monoclinic ordered Sc0.5In0.5N [C2/m, No. 12] | BLYP | computed direct gap Eg,dir: 1.474 eV
tetragonal ZrSnO4 [I-4m2, No. 119], +2.4% biaxial strain in the (001) plane | PET-OMat-S (machine-learned potential) | atomic volume: 14.8 Å^3/atom
monoclinic ScAlO3 [P2_1/m, No. 11] | LDA | ΔEf: -3.62 eV atom⁻¹
triclinic MgCdSi2SbP3 [P1, No. 1] | PET-OMat-S (machine-learned potential) | S-wave velocity of the polycrystalline material: 2.938 km s⁻¹ | θD from the mean sound velocity: 340.6 K
chalcopyrite CuInS2 | GGA-PBEsol (remark: doubtful: differences from other cells or methods may come from unequal k-meshes, smearings or other settings) | average κL at 300 K: 11.51 W/m-K | κL (⊥ c, 300 K): 11.19 W/m-K | phonon thermal conductivity along the c-axis at 300 K: 12.15 W/m-K | isotopically pure lattice thermal conductivity κ_pure at 300 K, averaged over x, y and z: 11.57 W/m-K [experiment: thermal conductivity 0.037 W/(cm K) (chalcopyrite)]
ZrNi2Al [P63/mmc] | GGA-PBEsol | room-temperature resistivity: 21.9 μΩ-cm
orthorhombic Sr2IrRuFe2Ge4 [C222, No. 21] | HSE06 | computed band gap: 0.00 eV
cubic ZrAuAl [F-43m, No. 216], +2% biaxial strain in the (001) plane, other dimensions held | mTASK | computed direct gap Eg,dir: 0.992 eV
rhombohedral CaAl2S4 [R-3m, No. 166], +4.5% shear strain between [1-100] and [0001] | HSE06+D3 | mean distance to the closest neighbouring atom: 2.286 angstrom | distance from sulfur to the closest atom in its first coordination shell: 2.144 angstrom | distance from sulfur to the furthest atom in its first coordination sphere: 2.359 angstrom
tetragonal W2S [P4/nmm, No. 129] | GFN1-xTB (tight binding) (remark: doubtful: it relaxed to a cell whose proportions differ from the given one's by over 8%) | atomic volume: 17.2 Å^3/atom
SiO2 [Ibam], -2.4% uniaxial strain along [100] | PET-OMAD-S (machine-learned potential) | atomic volume: 13.0 Å^3/atom [experiment: unstrained SiO2 (P3221): volume 12.57 Å³/atom (diffraction)]
rhombohedral Ba3Sc4O9 [R-3, No. 148] | r2SCAN+D3(BJ)-ATM (remark: doubtful: it includes the strain energy of another functional's geometry) | ΔEf: -3.58 eV atom⁻¹
SrBiBS4 [C2/m] | r²SCAN | atomic volume: 23.8 Å^3/atom
tetragonal Li2RaSiS4 [I-42m, No. 121] | GGA-PBEsol (remark: without LO-TO splitting) | highest phonon wavenumber at q = 0 (without LO–TO splitting): 501 cm⁻¹
chalcopyrite CuGaSe2, +1% biaxial strain in the (100) plane, other dimensions held | HISS | softest optical mode frequency at q = 0 (negative if unstable): 68.79 cm⁻¹
monoclinic Ta2Nb2Au [C2/m, No. 12] | GGA-PBEsol | ΔEf: -0.04 eV atom⁻¹
tetragonal ordered Sn0.8Ge0.2Te [I4, No. 79] | HSE06 | atomic volume: 31.4 Å^3/atom
cubic RbSrMg4 [F-43m, No. 216], on the lattice of BaSrMg4 | r²SCAN | mean distance to the closest neighbouring atom: 3.431 angstrom | average nearest-neighbor distance at the 16-coordinate Rb site: 3.873 angstrom
tetragonal ordered Sn0.125Si0.875 [I-42m, No. 121], at 1 GPa | PET-OMat-S (machine-learned potential) | atomic volume: 21.7 Å^3/atom
monoclinic VAl [Cm, No. 8] | GGA-PBEsol | ΔEf: -0.18 eV atom⁻¹
HfPdAgCd [F-43m] | GGA-PBEsol | incompressibility: 142 GPa
monoclinic Ti2W [C2/m, No. 12] | LDA | DOS within ~0.2 eV of EF: 1.536 states/eV per atom
trigonal SrMg5Bi4 [P-3m1, No. 164] | PET-OMat-S+D3(BJ) (machine-learned potential) | ΔEf: -0.35 eV atom⁻¹
tetragonal NiAu4Cu [P4/mmm, No. 123] | GGA-PBEsol | ΔEf: 0.00 eV atom⁻¹